As measured, AlP3O9 (I-43d) has a refractive index of 1.545 (powder, at 589 nm, grain immersion). r2SCAN, of the electrons alone, at long wavelengths gives C-type aluminum metaphosphate a double refraction of 0.013 and a n of 1.593.
r2SCAN+rVV10 predicts that Ni2Bi3 in R-3c has a G of 36 GPa and a Young's modulus of elasticity of 95 GPa.